Computed values

With HSE06, we obtain for AgAlTe2 (I-42d) a mean atomic volume of 30.8 Å³/atom. Measurements on AgAlTe2 (I-42d) find a volume of 29.31 Å³/atom (diffraction).